According to PET-OMat-S (machine-learned potential), ZrSnS4 (I-4) has a G_VRH of 5.97 GPa, an E_Hill of 14.78 GPa, an elastic stiffness coefficient c11 of 15.16 GPa, an elastic stiffness coefficient c12 of 1.67 GPa, an elastic stiffness coefficient c13 of 9.67 GPa and an elastic stiffness coefficient c33 of 21.94 GPa.
According to PET-OMAD-S (machine-learned potential), B2 NiAl (Pm-3m) has a G_VRH of 61.54 GPa, an E_Hill of 163.1 GPa, an elastic stiffness coefficient c11 of 187.7 GPa, an elastic stiffness coefficient c12 of 139.6 GPa, an elastic stiffness coefficient c44 of 113.2 GPa and a Poisson's ratio (Voigt–Reuss–Hill average) of 0.325. As measured, NiAl (Pm-3m) has a shear modulus of 70 GPa (single crystal, aggregate average of measured single-crystal constants), a Young's modulus of 188 GPa, a C11 of 204.6 GPa (single crystal), a C12 of 143 GPa (B2, single crystal, 298 K), a C44 of 116.8 GPa (single crystal) and a Poisson's ratio of 0.313 (298 K).
At the PET-OMAD-S (machine-learned potential) level, InYSe2 (R3m, #160) shows a G_VRH of 19.95 GPa, an E_Hill of 51.07 GPa, a Poisson's ratio (Voigt–Reuss–Hill average) of 0.280, a polycrystalline longitudinal elastic wave velocity vl of 3.452 km/s, a transverse sound velocity vt of the polycrystalline aggregate of 1.907 km/s and a Debye temperature (elastic) of 209.9 K.
At the GGA-PBEsol level, Na2AcYS4 (P2/m) shows a G_VRH of 25.74 GPa, an E_Hill of 64.20 GPa, a Poisson's ratio (Voigt–Reuss–Hill average) of 0.247, a polycrystalline longitudinal elastic wave velocity vl of 4.288 km/s and a transverse sound velocity vt of the polycrystalline aggregate of 2.485 km/s.
At the PET-OMAD-S (machine-learned potential) level, WRh (P4/nmm) shows a G_VRH of 85.56 GPa, an E_Hill of 233.6 GPa, an elastic stiffness coefficient c11 of 359.8 GPa, an elastic stiffness coefficient c12 of 306.7 GPa, an elastic stiffness coefficient c13 of 227.6 GPa and an elastic stiffness coefficient c33 of 368.4 GPa.
At the PET-OMat-S (machine-learned potential) level, Al2PtNi (Fm-3m, #225) shows a G_VRH of 42.49 GPa, an E_Hill of 117.7 GPa, an elastic stiffness coefficient c11 of 188.1 GPa, an elastic stiffness coefficient c12 of 162.4 GPa, an elastic stiffness coefficient c44 of 89.15 GPa and a Poisson's ratio (Voigt–Reuss–Hill average) of 0.385.
According to SevenNet-l3i5 (machine-learned potential), BaSrCuZn (R3m) has a G_VRH of 4.72 GPa, an E_Hill of 11.97 GPa, an elastic stiffness coefficient c11 of 40.78 GPa, an elastic stiffness coefficient c12 of 12.70 GPa, an elastic stiffness coefficient c13 of 1.64 GPa and an elastic stiffness coefficient c33 of 4.22 GPa.
At the GGA-PBEsol level, Hg4Mg3S5Se2 (R3m, #160) shows a G_VRH of 15.57 GPa, an E_Hill of 42.73 GPa, an elastic stiffness coefficient c11 of 79.59 GPa, an elastic stiffness coefficient c12 of 49.51 GPa and an elastic stiffness coefficient c13 of 39.63 GPa.